DFT results

CuV2Te4 (C2/m), (103) surface by DFT-r2SCAN -> vacuum work function 5.10 eV
YCo$_3$Ni$_2$ (21$\bar{3}$1) surface (P6/mmm) by DFT-r2SCAN -> surface energy per unit area 2.09 J/m²
τ-boride Zr$_2$Co$_{21}$B$_6$ by DFT-r2SCAN -> mean atomic volume 10.1 Å^3/atom [experimental value: volume = 10.26 Å³/atom (diffraction)]
Sr$_2$Ag$_5$Cd$_5$ (Cmmm) by DFT-r2SCAN -> shear modulus 24 GPa, Young's modulus E 63 GPa
Ca3Tm2Ge3O12 (Ia-3d) by DFT-r2SCAN -> shear modulus 59 GPa, Young's modulus E 152 GPa
LiAlTiO4 (Imma), temperature: 300 by Boltzmann equation in the hybrid HSE06 -> direction-averaged lattice thermal conductivity κ$_{lat}$ at 300 K from the HSE06 phonon BTE 6.17 W m⁻¹ K⁻¹, lattice thermal conductivity along the least conductive direction at 300 K (BTE, HSE06) 4.23 W m⁻¹ K⁻¹, ratio of largest to smallest principal lattice thermal conductivity at 300 K from the phonon Boltzmann equation at the HSE06 level 2.23, mean frequency-normalised phonon linewidth at 300 K from HSE06 Boltzmann transport 4.92 %, HSE06 BTE fraction of phonon thermal conductivity arising from intermode tunneling at 300 K 13.92 %
Ni$_4$B$_2$S$_6$O$_{25}$ (P$\bar{3}$) by r²SCAN+U -> bulk modulus K 69 GPa
LaSc$_3$Te$_6$ (P2$_1$/m) by r²SCAN+rVV10 -> highest principal lattice thermal conductivity (LTC) at 300 K from an r2SCAN phonon BTE calculation 2.69 W m⁻¹ K⁻¹
Heusler Ni2MnSn (Fm-3m) by Meep, on r²SCAN -> contrast for dense lines and spaces on the mask 97.0 %, two-pitch best-focus delta of the mask 5.5 nm
Th$_2$Tl$_3$ (210) surface (P4/m) by DFT-r2SCAN -> surface energy per unit area 0.91 J/m²
La$_3$YO$_6$ (Ia$\bar{3}$) by DFT-HSE06 -> calculated E$_g$ (direct) 4.80 eV, ρ$_{calc}$ 5.74 g/cm^3, energy relative to the most stable decomposition products 21 meV per atom
Sr3Nb5O15 (P4/mbm) by G0W0@r²SCAN -> G0W0 band narrowing at the Fermi level (r2SCAN starting point) -1 %, occupied band width W$_{occ}$ (G0W0 starting from r²SCAN) 0.44 eV, G_0W_0(r²SCAN) QP spectral weight Z at the Fermi energy 0.61
Mg$_2$GeSiN$_4$ (Pmn2$_1$) by DFT-r2SCAN -> ρ$_{calc}$ 3.83 g/cm^3, energy relative to the most stable decomposition products 54 meV per atom, cohesive energy E$_c$ 4.88 eV per atom
Zr$_3$RhO (Cmcm) by DFT-r2SCAN -> bulk modulus K 167 GPa
BeFe$_2$O$_4$ (Pnma) by r²SCAN+U -> E$_f$ -2.06 eV per atom
ZnAlON (Pmc21) by r²SCANh -> high-frequency dielectric constant 4.00, frequency of the softest optical mode at the Brillouin-zone center 109 cm⁻¹, wavenumber of the highest vibrational mode at the Brillouin zone center with TO–LO splitting 917 cm⁻¹
Sc$_3$IrAg$_2$ (P$\bar{3}$m1), spin-orbit: if heavy by the Boltzmann equation for a metal (r²SCAN, scaled by Ziman's formula, with PBEsol's spin-orbit correction) -> ρ$_{ph}$(77 K) from Ziman's formula (r2SCAN, with any SOC correction) 5.29 micro-ohm cm
MgHgTe2 (I-42d), temperature: 300 by DFT-PBEsol -> PBEsol phonon thermal conductivity in the c direction at 300 K from the Boltzmann transport equation 0.91 W m⁻¹ K⁻¹
D023 HfAl3 (I4/mmm), (112) surface by DFT-r2SCAN -> surface energy per unit area 1.68 J/m²
CuNbTe$_2$ (P2$_1$/m) by Ziman's formula (on r²SCAN's electron-phonon coupling, with PBEsol's spin-orbit correction) -> r2SCAN phonon-limited temperature coefficient of resistivity α at 300 K with any correction for spin-orbit coupling 0.351 % per K
Pb$_2$ScSbO$_6$ (10$\bar{1}$) surface (C2/c) by DFT-r2SCAN -> surface energy per unit area 0.87 J/m²
langasite-type Ba$_3$Ga$_3$NbSi$_2$O$_{14}$ by DFT-r2SCAN -> lattice thermal conductivity κ$_a$ at 300 K from r2SCAN BTE calculations 2.37 W m⁻¹ K⁻¹, b-axis κ$_l$ at T = 300 K obtained by solving the BTE with the r²SCAN functional 2.37 W m⁻¹ K⁻¹, lattice thermal conductivity along [001] at 300 K obtained by solving the BTE with r2SCAN force constants 3.55 W m⁻¹ K⁻¹, Λ at κ$_{cum}$/κ$_L$ = 0.5 (r2SCAN phonon BTE, 300 K) 38.4 nm, r2SCAN-BTE orientationally averaged lattice thermal conductivity at 300 K in the isotopically pure limit 2.77 W m⁻¹ K⁻¹, four-phonon scattering rate of heat-carrying phonons normalized to their total rate at 300 K (Boltzmann equation, r2SCAN functional) 9.0 %
La2Pt3P (R-3m) by r²SCAN, with independent particles -> imaginary refractive index k of the film at 365 nm 2.23, Re(ñ) of the film at 365 nm 2.43
Ca3RuO6 (R-3) by DFT-r2SCAN -> ρ$_{calc}$ 3.86 g/cm^3, energy relative to the most stable decomposition products 10 meV per atom, cohesive energy E$_c$ 5.37 eV per atom, DOS at the Fermi level 0.48 per eV per atom